Computed values

With r2SCAN meta-GGA, we obtain for Cu (space group Pm-3m) (no spin) an enthalpy of formation of 0.04 eV per atom.

With r2SCAN+U, we obtain for orthorhombic LaO6Ti2Y (space group Pmc2_1) a maximum on-site magnetic moment of 0.66 μB, a saturation magnetization of 0.00 T and an E(lowest non-FM order) − E(FM) of -3 meV per magnetic atom.

Calculations on monoclinic FeNi5(101) (space group C2/m) with r2SCAN meta-GGA yield a workfunction of 4.93 eV.

With evGW0 from r2SCAN, we obtain for tetragonal Cu2GaInTe4 (space group I-4) a minimum vertical QP gap in eigenvalue-only self-consistent GW with fixed W (evGW0) of 0.99 eV. Experimentally, Cu2GaInTe4 (alloy, I-42d) has a band gap of 1.27 eV (film, optical absorption).

Calculations on tetragonal perovskite cesium lead iodide dibromide (space group P4/mbm) with r2SCAN+rVV10 yield a rigidity modulus of 9 GPa and a Young modulus of 23 GPa.

Calculations on cubic NbTc2Ti (space group Fm-3m) with r2SCAN meta-GGA yield a crystallographic density D_x of 9.08 g/cm^3, an E_compound − E_competing phases of -9 meV atom⁻¹, a cohesive energy (E_coh) of 6.43 eV per atom and a total density of states (TDOS) at E_F of 0.77 per eV per atom.

Calculations on tetragonal Fe3Rh4Si(116) (space group I4/mmm) with r2SCAN meta-GGA yield a surface energy σ of 2.12 J m⁻².

Calculations on tetragonal Ca3Nb2O8 (space group I4_1/a) (start: r²SCAN) with GW (G₀W₀@r2SCAN) yield a calculated bandgap energy of 5.88 eV.

Calculations on tetragonal GdNaO2 (space group I4_1/amd) with r2SCAN meta-GGA yield a crystallographic density D_x of 6.24 g/cm^3, an E_compound − E_competing phases of -118 meV atom⁻¹ and a cohesive energy (E_coh) of 5.65 eV per atom.

With r2SCAN meta-GGA, we obtain for tetragonal Ge3Ta5 (space group I4/mcm) a mean formation energy of a set of vacancies of 1.06 eV.

With r2SCAN+rVV10, we obtain for orthorhombic Cu2KNbSe4 (space group Ama2) an atomic volume of 25.3 Å3/atom. In experiments on Cu2KNbSe4 (Ama2), the volume is 25.42 Å³/atom (diffraction).

Calculations on the (1-11) surface of ZrBe8Sn7As12P4 (space group P1) with r2SCAN meta-GGA yield a surface energy σ of 0.88 J m⁻².

With HSE06 hybrid DFT, we obtain for orthorhombic CuLaSe3Sr (space group Pnma) a calculated bandgap energy of 1.08 eV.

With r2SCAN meta-GGA, we obtain for orthorhombic InMg3Rh(110) (space group Cmcm) a surface energy σ of 1.03 J m⁻².

Calculations on a H interstitial defect (H_i) in alpha-cristobalite silica with r2SCAN, against HSE06's band edges yield a donor ionization energy of 2.77 eV, a distance of the deepest charge transition level from the closer band edge of 2.77 eV, an acceptor level position above E_v of 4.79 eV and an E_f(H_i⁺) at the VBM referenced to H2(g) of -1.61 eV.

Calculations on KNa3Al4Se6 (space group C2/m) with r2SCAN+rVV10 yield a magnetic moment of 0.00 μB/atom.

With r2SCAN meta-GGA, we obtain for a neutral N vacancy in Mg2BiN (space group R-3m) (N-rich) an energy of formation of 2.53 eV.

Calculations on orthorhombic STi3 (space group Cmcm) with r2SCAN meta-GGA yield a crystallographic density D_x of 4.86 g/cm^3, an E_compound − E_competing phases of -12 meV atom⁻¹, a cohesive energy (E_coh) of 5.15 eV per atom and a total density of states (TDOS) at E_F of 0.64 per eV per atom.

With RPBE, we obtain for the (100) surface of Hf3ZrC4 (space group Pm-3m) (remark: on the HfC side of (100), N next to Hf, H to C and Hf) a RPBE energy barrier for dissociative chemisorption of NH3(g) of 0.41 eV, a RPBE activation energy for NH3* dissociation of 0.92 eV and a NH3 dissociation TS energy (RPBE) of 0.406 eV.

Calculations on Ni2SbTe (space group P-6m2) with r2SCAN+rVV10 yield an atomic volume of 17.5 Å3/atom.

Calculations on rhombohedral Nb6O21Sr7 (space group R-3) with r2SCAN meta-GGA yield an enthalpy of formation of -3.18 eV per atom.

Calculations on the (100) surface of monoclinic Pb2O3 (lead sesquioxide) (space group P2_1/c) with r2SCAN+rVV10 yield a semilocal EA of 4.18 eV and a semilocal ionisation potential IP = E_vac − E_V of 5.60 eV.

Calculations on the (100) surface of ZrGaGe (space group Cmcm) (slab: large) with r2SCAN meta-GGA yield an E_ads(O) from r2SCAN of -3.30 eV.

With r2SCAN meta-GGA, we obtain for cation-ordered orthorhombic zinc titanium nitride(210) (remark: may be polar) a surface energy σ of 1.86 J m⁻².